DFT results

Formula & Space group & System & Method & Remark & Result & experiment \\
\hline
Nb2AsP & Imm2 & +0.8% isotropic strain within the (001) plane & PBEsol & doubtful & DOS near E_F (about ±0.2 eV) 0.171 states/eV per atom; mean carrier speed at the Fermi energy 3.183 10⁵ m/s & - \\
cubic lanthanum cobalt oxide & Pm-3m & at a pressure of 6 GPa & r²SCAN & - & DOS near E_F (about ±0.2 eV) 0.710 states/eV per atom; DOS spin polarization near E_F -77.06 %; largest single-site spin moment (m_max) 1.307 Bohr magnetons & - \\
HfVN2 & P4/mmm & -1.2% uniaxial deformation along [100] & LDA & not the ground state & DOS near E_F (about ±0.2 eV) 0.786 states/eV per atom; mean carrier speed at the Fermi energy 4.177 10⁵ m/s; DOS spin polarization near E_F 10.88 %; largest single-site spin moment (m_max) 0.236 Bohr magnetons & - \\
InNbS3 & - & two-dimensional (2D) nanosheet, ε_biax = +0.75% in plane & LDA & doubtful & DOS near E_F (about ±0.2 eV) 0.369 states/eV per atom & - \\
FeIr3 & Pm-3m & - & PBE & not the ground state & DOS near E_F (about ±0.2 eV) 1.226 states/eV per atom; mean carrier speed at the Fermi energy 3.205 10⁵ m/s; DOS spin polarization near E_F 30.22 %; largest single-site spin moment (m_max) 2.796 Bohr magnetons; polarization-averaged intraband plasma energy 6.025 eV; ρ_0λ averaged over transport directions 6.295 10⁻¹⁶ Ω m² & - \\
Hf3Ti2N5 & R-3m & -0.8% isotropic strain within the (0001) plane & PBE & - & DOS near E_F (about ±0.2 eV) 0.397 states/eV per atom; strain energy 2.175 meV per atom; half-trace of the in-plane stress tensor (compression negative) -3.891 GPa & - \\
Cs2LiAsBr6 & P4/mmm & - & r²SCAN & - & DOS near E_F (about ±0.2 eV) 0.183 states/eV per atom & - \\
palladium & - & - & r²SCAN & - & DOS near E_F (about ±0.2 eV) 2.058 states/eV per atom; mean carrier speed at the Fermi energy 2.916 10⁵ m/s; Hill-averaged shear modulus G_H 39.77 GPa; VRH Young's modulus 111.4 GPa; C11 214.6 GPa; C12 171.6 GPa & shear modulus 44.1 GPa (polycrystal, 293 K), Young's modulus 117 GPa (fcc), C11 227.1 GPa (single crystal, 300 K), C12 176 GPa (cubic, single crystal) \\
AsS & Fm-3m & - & PBEsol & - & DOS near E_F (about ±0.2 eV) 0.595 states/eV per atom & - \\
Pd2In3 & P-3m1 & - & PBE & - & DOS near E_F (about ±0.2 eV) 0.310 states/eV per atom; polarization-averaged intraband plasma energy 5.426 eV; unscreened plasma energy in the basal plane 5.811 eV; ω_p ∥ c 4.561 eV; ρ_0λ averaged over transport directions 15.18 10⁻¹⁶ Ω m²; ρλ perpendicular to the c-axis 13.54 10⁻¹⁶ Ω m² & - \\
Ag3Au & P4/mmm & - & PBE & - & DOS near E_F (about ±0.2 eV) 0.248 states/eV per atom & - \\
HfTiGe2 & Cmmm & +3% [010] uniaxial strain, lateral dimensions fixed & r2SCAN+rVV10 & - & DOS near E_F (about ±0.2 eV) 0.415 states/eV per atom & - \\
CuGaOTe & P3m1 & - & PBE+U & - & DOS near E_F (about ±0.2 eV) 0.444 states/eV per atom; mean carrier speed at the Fermi energy 4.643 10⁵ m/s & - \\
HfZr2Nb2N5 & R3m & -0.8% isotropic strain within the (0001) plane & revTPSS & - & DOS near E_F (about ±0.2 eV) 0.344 states/eV per atom & - \\
Fe2CoAu & P4/mmm & -4.5% isotropic strain within the (110) plane & PBE & - & DOS near E_F (about ±0.2 eV) 0.861 states/eV per atom; mean carrier speed at the Fermi energy 2.956 10⁵ m/s; DOS spin polarization near E_F -63.52 %; largest single-site spin moment (m_max) 2.634 Bohr magnetons; strain energy 64.15 meV per atom; half-trace of the in-plane stress tensor (compression negative) -19.09 GPa & - \\
Ti3MoCN & Imm2 & -3% uniaxial deformation along [010] & PBEsol & - & DOS near E_F (about ±0.2 eV) 0.569 states/eV per atom; strain energy 12.81 meV per atom; σ (uniaxial, tension positive) -10.62 GPa & - \\
In2CuSn & Fm-3m & constrained to the Ag2CuSn lattice & PBEsol & doubtful & DOS near E_F (about ±0.2 eV) 0.448 states/eV per atom; mean carrier speed at the Fermi energy 9.552 10⁵ m/s & - \\
Co3NiCu2 & Cm & - & PBE & - & DOS near E_F (about ±0.2 eV) 1.010 states/eV per atom; DOS spin polarization near E_F -67.43 %; largest single-site spin moment (m_max) 1.675 Bohr magnetons & - \\
ZrRuN2 & P-3m1 & - & SCAN & - & DOS near E_F (about ±0.2 eV) 0.515 states/eV per atom & - \\
BaPtSn & P-6m2 & - & TPSS & - & DOS near E_F (about ±0.2 eV) 0.812 states/eV per atom & - \\
CuInSn & I4mm & - & PBE & - & DOS near E_F (about ±0.2 eV) 0.443 states/eV per atom & - \\
GaAlAsBi & R3m & (11-20) plane strained biaxially by +1%, remaining dimensions unchanged & LDA & - & DOS near E_F (about ±0.2 eV) 0.069 states/eV per atom; strain energy 2.281 meV per atom; half-trace of the in-plane stress tensor (compression negative) 1.296 GPa & - \\
diamond cubic elemental tin & - & - & LDA & - & DOS near E_F (about ±0.2 eV) 0.064 states/eV per atom; Hill-averaged shear modulus G_H 23.26 GPa; VRH Young's modulus 59.55 GPa; C11 66.95 GPa; C12 34.25 GPa; C44 29.45 GPa & C11 69 GPa (cubic, single crystal), C12 29.3 GPa (gray tin, 300 K), C44 36.2 GPa (inelastic neutron scattering); Sn (I41/amd): Young's modulus 44.3 GPa (298 K, commercially pure); Sn (β (tetragonal), I41/amd): shear modulus 20.6 GPa \\
cubic cobalt monoxide & Fm-3m & constrained to the FeO lattice & PBEsol & - & DOS near E_F (about ±0.2 eV) 1.916 states/eV per atom; mean carrier speed at the Fermi energy 1.019 10⁵ m/s; DOS spin polarization near E_F -87.11 %; largest single-site spin moment (m_max) 2.601 Bohr magnetons & unstrained CoO (Fm-3m): ordered moment 3.864 μB (for Co, 100 K, neutron powder diffraction) \\